Calculated properties

- MoSi3C4 (P-43m): PET-OMat-S (machine-learned potential) (remark: not the ground state) heat of formation 0.17 eV/atom
- Ge$_3$Sn (Cm): r²SCAN heat of formation 0.07 eV/atom
- Mo$_{12}$IrRhNi$_2$ (Fm$\bar{3}$): SevenNet-0 (machine-learned potential) heat of formation -0.13 eV/atom
- FeCoNi4B6 (Cm): r²SCAN (remark: doubtful: it includes the strain energy of another functional's geometry) heat of formation -0.25 eV/atom
- SnHgS$_2$ (R3m): LDA heat of formation -0.30 eV/atom
- Ca$_4$CTeI$_2$ (C2/m): PBE heat of formation -1.04 eV/atom
- Cs$_4$Pb$_4$Br$_{11}$Cl (Pm): MS2 (remark: doubtful: it includes the strain energy of another functional's geometry) heat of formation -1.42 eV/atom
- petříčekite (copper diselenide): PBEsol (remark: doubtful: it includes the strain energy of another functional's geometry) heat of formation -0.10 eV/atom [measured: formation enthalpy -43.1 kJ/mol, or -0.149 eV per atom (at 298 K, by calorimetry)]